{"formula": "MoZr3N6", "sg": "Cmc21, orthorhombic", "xc": "HSE06 hybrid DFT", "V/N [Å^3/atom]": 12.3}
{"formula": "HfZrNb3MoN6", "sg": "Amm2", "xc": "DFT (PBEsol)", "V/N [Å^3/atom]": 10.7}
{"formula": "MgScIr2Ga2", "sg": "P-3m1", "xc": "r2SCAN meta-GGA", "V/N [Å^3/atom]": 15.8}
{"formula": "Al3InAs3P", "sg": "Pm, monoclinic", "xc": "DFT (PBEsol)", "V/N [Å^3/atom]": 23.4}
{"formula": "ZrSnGeSiO8", "sg": "Pm", "xc": "r2SCAN meta-GGA", "V/N [Å^3/atom]": 10.5}
{"formula": "MoPt2Ag", "sg": "P4/mmm", "xc": "r2SCAN+SOC", "V/N [Å^3/atom]": 15.7}
{"formula": "CuPt3Ca2", "sg": "R-3m, rhombohedral", "xc": "SCAN+rVV10", "V/N [Å^3/atom]": 17.4}
{"formula": "Al4RhCoIr", "sg": "Amm2, orthorhombic", "xc": "HSE06 hybrid DFT", "V/N [Å^3/atom]": 14.0}
{"formula": "Au2Sr2Ba2O", "sg": "I4/mmm, tetragonal", "xc": "MACE-MPA-0 (machine-learned potential)", "V/N [Å^3/atom]": 33.1}
{"formula": "BiSr2SbO4BrCl", "sg": "Pm, monoclinic", "xc": "r2SCAN meta-GGA", "V/N [Å^3/atom]": 22.2}
{"formula": "Ti5Cu3", "sg": "Im-3m", "xc": "mBEEF", "V/N [Å^3/atom]": 14.7}
{"formula": "InAg2Er", "sg": "Fm-3m, cubic", "xc": "r2SCAN meta-GGA", "V/N [Å^3/atom]": 20.8, "experiment": "volume = 20.37 Å³/atom (diffraction)"}
{"formula": "ZnAgPO4", "sg": "I-4, tetragonal", "xc": "r2SCAN+rVV10", "V/N [Å^3/atom]": 14.0, "experiment": "ZnAgPO4 (P21/c): volume = 14.08 Å³/atom (296 K, diffraction)"}
{"formula": "Pb4Ag3LiTe4F4", "sg": "I-42m, tetragonal", "xc": "r2SCAN meta-GGA", "V/N [Å^3/atom]": 22.5}
{"formula": "Cu6Pt", "sg": "R-3, rhombohedral", "xc": "r2SCAN meta-GGA", "V/N [Å^3/atom]": 12.1}
{"formula": "Ir3Ti4", "sg": "P-1, triclinic", "xc": "r2SCAN meta-GGA", "V/N [Å^3/atom]": 14.9}
{"formula": "Rb2BaCd2S4", "sg": "C2/m", "xc": "r2SCAN meta-GGA", "V/N [Å^3/atom]": 31.0}
{"formula": "Ga3Mn2", "sg": "P4/m, tetragonal", "xc": "DFT (PBEsol)", "V/N [Å^3/atom]": 13.2}
{"formula": "VNbO5", "sg": "P4/nmm, tetragonal", "xc": "r2SCAN meta-GGA", "V/N [Å^3/atom]": 13.4}
{"formula": "Ge5Si", "sg": "P21, monoclinic", "xc": "r2SCAN meta-GGA", "V/N [Å^3/atom]": 20.4}
{"formula": "TiNb2SiGe5", "sg": "C2", "xc": "PET-OMat-S (machine-learned potential)", "V/N [Å^3/atom]": 16.1}
{"formula": "Ir2Ti", "sg": "Fd-3m, cubic", "xc": "DFT (PBEsol)", "V/N [Å^3/atom]": 15.5}
{"formula": "In2ScY5N2", "sg": "I4/mmm, tetragonal", "xc": "r2SCAN meta-GGA", "V/N [Å^3/atom]": 21.5}
{"formula": "MoWSSe3", "sg": "Pmc21, orthorhombic", "xc": "HSE06+D3", "V/N [Å^3/atom]": 19.6}